## Li2Te·2H2O (No. 65)
r2SCAN+rVV10 results
mass per unit volume: 2.60 g/cm³
energy above the convex hull of competing phases: -3 meV/atom
E_coh per atom: 3.44 eV/atom

## barium neodymium copper oxide Ba2NdCu3O6 (No. 123)
r²SCAN results
remark: 4f moments left out
largest local moment: 0.50 μB
saturation magnetic polarisation Js: 0.00 T
magnitude of the spin polarisation P at the Fermi energy: 0.00 %
energy gain of the FM state over the most stable alternative spin configuration: -61 meV per magnetic atom
lab value: ordered moment 0.76 μB (for Nd, along c, 0 K)

## SnGa7Mg16Ag8PS31 (No. 8)
r2SCANh results
heat of formation: -1.12 eV/atom

## rubidium chromium selenide Rb2CrSe3 (No. 12)
r2SCAN+rVV10 results
net magnetization: 0.00 Bohr magnetons per atom

## rubidium hafnium fluoride Rb2HfF6 (No. 164)
r²SCAN results
volume: 17.1 A^3/atom
lab value: volume 17.43 Å³/atom (diffraction)

## titanium silicide TiSi (No. 63)
r²SCAN results
compression modulus: 154 GPa

## sodium iron sulfide Na2FeS3 (No. 4)
r²SCAN results
heat of formation: -0.83 eV/atom

## potassium lanthanum indium telluride K2La5In2Te6 (No. 164)
r2SCAN+rVV10 results
compression modulus: 39 GPa